DFT results

1. Pb4Se2STe (Cmmm): DFT (LDA) V/N 27.9 A^3/atom
2. In<sub>2</sub>Al<sub>3</sub>As<sub>3</sub>P<sub>2</sub> (Imm2): DFT-PBEsol V/N 23.8 A^3/atom
3. K<sub>2</sub>Ca<sub>2</sub>BiAs (P4mm), (001)-plane biaxial strain: -0.75%: SevenNet-0 (machine-learned potential) V/N 37.2 A^3/atom
4. ZnCd2Al3Bi3Te3 (Cm): SevenNet-0 (machine-learned potential) V/N 33.9 A^3/atom
5. GeBi2Te4 (R-3m), -2.4% uniaxial strain along [1-100]: r2SCAN+rVV10 V/N 32.2 A^3/atom; vs experiment: unstrained GeBi2Te4 (R-3m): volume = 29.61 Å³/atom (diffraction)
6. titanium(IV) nitride (R-3m): vdW-DF-cx V/N 9.9 A^3/atom
7. Ti<sub>2</sub>Rh (I4/mmm), under uniaxial strain of -2% in the [001] direction: PET-MAD-S 1.6 (machine-learned potential) V/N 15.1 A^3/atom
8. CdZn<sub>3</sub>S<sub>3</sub>Te (Cm), under uniaxial strain of +1.5% in the [100] direction: PET-OMAD-S (machine-learned potential) V/N 22.7 A^3/atom
9. CsMg<sub>4</sub>PAs<sub>2</sub> (P4/mmm), (100)-plane biaxial strain: +1%: r2SCAN+SOC V/N 26.8 A^3/atom
10. Mg<sub>2</sub>AgInSe<sub>4</sub> (Cm): DFT (r2SCAN) V/N 27.1 A^3/atom
11. NiCuAl (Cmcm), (010)-plane biaxial strain: -1.2%: hybrid DFT (HSE06) V/N 11.7 A^3/atom
12. GaAl<sub>3</sub>PAs<sub>3</sub> (Amm2), (001)-plane biaxial strain: -3%: GFN1-xTB (tight binding) V/N 21.3 A^3/atom